DFT results

At the PBE level, CsCl-type MnHg [Pm-3m] shows a cell volume per atom of 18.1 A^3/atom. When it is measured, the volume is 18.38 Å³/atom (diffraction).

At the PBE level, tetragonal Ga2PN [P-4m2, No. 115] (at 8 GPa) (remark: without LO-TO splitting) shows a highest phonon wavenumber at q = 0 (without LO–TO splitting) of 512 1/cm.